Computed values

SrGa3 (R-3m); r2SCAN; atomic volume: 23.5 A^3/atom
ferroelectric orthorhombic ZrO2, biaxially strained by +0.5% in the (010) plane; r2SCAN; atomic volume: 11.5 A^3/atom; vs measured: unstrained ZrO2 (Pca21): volume = 11.28 Å³/atom (diffraction)
ordered Mg0.5Hg0.5S (R-3m), biaxially strained by +0.5% in the (0001) plane; LDA; atomic volume: 23.1 A^3/atom
TaWPt6 (P-6m2); HSE06; atomic volume: 15.3 A^3/atom
VRu2Hg (Fm-3m), at 10 GPa; LDA; atomic volume: 14.0 A^3/atom
MgPb2SnSe3S (Pm); PBEsol; atomic volume: 25.3 A^3/atom
ScRhNiIn (F-43m); BLYP; atomic volume: 17.0 A^3/atom
MoPt (Pmma); r2SCAN; atomic volume: 15.1 A^3/atom
CsRb2InBr4 (P2/m), +2.4% uniaxial strain along [010]; r2SCAN; atomic volume: 42.3 A^3/atom
RbIBr2 (R-3m); PET-OMAD-S+D3(BJ) (machine-learned potential); atomic volume: 33.4 A^3/atom
Sn2Ge4SiC (Fmm2), +1.6% uniaxial strain along [001]; SevenNet-0 (machine-learned potential) (remark: doubtful: it relaxed to a cell whose proportions differ from the given one's by over 8%); atomic volume: 22.5 A^3/atom
Sc2SiSe (R-3m); optB88-vdW; atomic volume: 20.6 A^3/atom
PF5 (P6_3/mmc), under 1.5 GPa; HSE06+D3 (remark: doubtful: two programs disagree under rVV10); atomic volume: 12.3 A^3/atom
NaSrCaInBr6 (R3); PBEsol; atomic volume: 33.9 A^3/atom
SrO2 (Immm), under 5 GPa; PET-MAD-S 1.6 (machine-learned potential); atomic volume: 14.4 A^3/atom; vs measured: SrO2 (I4/mmm) at ambient pressure: volume = 13.76 Å³/atom (diffraction)
LaCoSi2 (Cmcm); PET-OMat-S (machine-learned potential); atomic volume: 17.9 A^3/atom
La3YRh4 (Cm); N12; atomic volume: 22.5 A^3/atom
Ti2RhCuAl2 (P-6m2); MACE-MPA-0 (machine-learned potential); atomic volume: 14.8 A^3/atom
CuHg2GaTeS3 (P1); HSE06; atomic volume: 24.2 A^3/atom
In3SbSe2 (Fmmm); HSE06; atomic volume: 26.1 A^3/atom
NbAs (I4_1md), biaxially strained by -2% in the (110) plane; r2SCAN+rVV10; atomic volume: 17.1 A^3/atom; vs measured: unstrained NbAs (I41md): volume = 17.39 Å³/atom (diffraction)
Y3PdLiAg (I4/mmm); HSE06; atomic volume: 23.5 A^3/atom
PbInN (P4/nmm); PBEsol; atomic volume: 19.8 A^3/atom
SnTeSe (Pmn2_1); SG4; atomic volume: 29.3 A^3/atom
BaAg2SnTe4 (I222); r2SCAN+D3(BJ); atomic volume: 33.7 A^3/atom
ordered YHf0.5Ti0.5NO2 (C2); r2SCAN+D3(BJ); atomic volume: 12.2 A^3/atom
ordered Cs1.5Rb0.5S (P-4m2), under 0.5 GPa; LDA; atomic volume: 38.3 A^3/atom
Li2SiS3 (Cmc21), at 2 GPa; LDA; atomic volume: 17.9 A^3/atom
Zr2CrFe3 (R-3m); r2SCAN+rVV10 (remark: not the ground state; doubtful); atomic volume: 14.8 A^3/atom
Ge2NiCl6 (P-3); LDA; atomic volume: 22.0 A^3/atom
SrAl4S7 (C2/c), ε_[010] = +2%, uniaxial; r2SCAN; atomic volume: 24.7 A^3/atom
ZrAgNi4 (F-43m); r2SCAN; atomic volume: 13.0 A^3/atom